Simulation summary

orthorhombic Li2NaBO3 [Pmmn]
functional: HSE06
computed E_g (direct): 6.48 eV

orthorhombic Be2MgSeS2 [Imm2]
functional: HSE06
computed E_g (direct): 3.09 eV

monoclinic Cu2Ag2TeO6 [C2/m]
functional: HSE06
computed E_g (direct): 2.44 eV

Ba2LuBO2N2 [P4/mmm]
functional: HSE06
computed E_g (direct): 3.25 eV
computed band gap with SOC: 2.88 eV

NaInTe2 [I-42d]
functional: HSE06
computed E_g (direct): 2.12 eV
computed band gap with SOC: 1.91 eV

hexagonal ScB3C3 [P-62m]
functional: r2SCANh
computed E_g (direct): 1.30 eV
density: 2.63 g/cm³
E_compound − E_competing phases: 44 meV atom⁻¹

α-GeSe [Pnma]
functional: r2SCAN
computed E_g (direct): 1.12 eV
computed band gap with SOC: 1.10 eV
measured: smallest direct gap = 1.21 eV (orthorhombic layered, 300 K, photoreflectance), band gap = 1.16 eV (orthorhombic)

CsTlTe [P21/m]
functional: HSE06
computed E_g (direct): 2.24 eV
computed band gap with SOC: 1.79 eV

orthorhombic magnesium indium telluride [Pmn21]
functional: HSE06
computed E_g (direct): 1.64 eV

AgHg2GaS4 [I-42m]
functional: HSE06
computed E_g (direct): 1.19 eV

tetragonal Mo2Mg3F12 [P-421m]
functional: HSE06
computed E_g (direct): 3.91 eV

hexagonal lithium peroxide
functional: HSE06
computed E_g (direct): 4.44 eV
measured: optical gap = 3.0 eV (powder, 295 K, UV/Vis diffuse reflectance)

hexagonal AlCdLiF6 [P6322]
functional: HSE06
computed E_g (direct): 7.68 eV

rhombohedral HfBi12O20 [R3]
functional: HSE06
computed E_g (direct): 3.52 eV

triclinic PbK2OTe [P-1]
functional: HSE06
computed E_g (direct): 2.53 eV
computed band gap with SOC: 2.42 eV

anatase hafnium dioxide
functional: HSE06
computed E_g (direct): 6.39 eV
density: 8.30 g/cm³
E_compound − E_competing phases: 9 meV atom⁻¹
measured: HfO2 (phase not stated): smallest direct gap = 5.9 eV; HfO2 (tetragonal, P42/nmc): density = 10.1 g/cm³